LiCNi3 in Pm-3m / MACE-MPA-0 (machine-learned potential) / volume: 10.6 Å³ per atom
AgGaTe2 in I-42d / r²SCAN / volume: 30.7 Å³ per atom [experiment: volume 29.51 Å³/atom (diffraction)]
NiAg in R-3m, +0.5% uniaxial strain along [0001] / SevenNet-l3i5 (machine-learned potential) / volume: 14.7 Å³ per atom
SrCeCuO4 in I4mm, at 10 GPa / SevenNet-0 (machine-learned potential) / volume: 12.3 Å³ per atom
HfZrSe4 in P21/c / PET-MAD-S 1.6 (machine-learned potential) / volume: 25.4 Å³ per atom
Cu3Co in Cmmm, (001) biaxial strain, ε = +1.5% / PET-OMat-S (machine-learned potential) / volume: 11.8 Å³ per atom
B2 CuPd in Pm-3m / MACE-MPA-0 (machine-learned potential) / volume: 13.8 Å³ per atom [experiment: volume 13.34 Å³/atom (diffraction)]
Ti3N2O3 in Cmc21, (001) biaxial strain, ε = +2.4% / PET-OMat-S (machine-learned potential) / volume: 12.1 Å³ per atom
wurtzite cuprous chloride in P63mc, uniaxially strained by +0.8% along [1-100] / PBE / volume: 20.0 Å³ per atom [experiment: unstrained CuCl (P63mc): volume 21.25 Å³/atom (diffraction)]
monoclinic lutetia in C2/m / PW91 / volume: 13.2 Å³ per atom [experiment: Lu2O3 (I213): volume 14.02 Å³/atom (diffraction)]
NbBiPb2O6 in Amm2 / r2SCAN+rVV10 / volume: 16.5 Å³ per atom
indium(III) nitride in P-6m2, starting prototype: WC / GFN1-xTB (tight binding) / volume: 15.3 Å³ per atom [experiment: InN (P63mc): volume 15.39 Å³/atom (diffraction)]
zinc-blende Sn0.5Ge0.5, at 4.5 gigapascals / PBE / volume: 27.6 Å³ per atom
ordered Si0.125Ge0.875 in Cm, (010) biaxial strain, ε = +2% / Tersoff (force field) / volume: 23.0 Å³ per atom
B1 zirconium monocarbide / PBEsol / volume: 12.7 Å³ per atom [experiment: volume 12.98 Å³/atom (298 K, diffraction)]
Hf3Ta5C8 in R-3m / MACE-MPA-0 (machine-learned potential) / volume: 11.6 Å³ per atom
Al3Ta2C4 in P63/mmc, uniaxially strained by +1% along [1-100] / PBEsol / volume: 11.1 Å³ per atom
TiSi2O6 in C222, +3% biaxial strain in the (001) plane / rigid-ion Morse (force field) / volume: 15.8 Å³ per atom
TiZrSr2O6 in P4/mmm, ordering with P4/mmm symmetry, 33% of pairs unlike / rigid-ion Morse (force field) / volume: 13.3 Å³ per atom
MnFe5Ni6 in P4/mmm / PBEsol / volume: 10.7 Å³ per atom
Heusler InNi2Mg, (001) biaxial strain, ε = +1.5% / PBE / volume: 14.9 Å³ per atom
SnHfAl2Cu2O8 in Imm2 / SevenNet-l3i5 (machine-learned potential) / volume: 11.4 Å³ per atom
AlRuBi2O6 in R-3 / PBEsol / volume: 11.5 Å³ per atom
Fe3Co3Mg2C2 in P4mm / PBEsol / volume: 10.6 Å³ per atom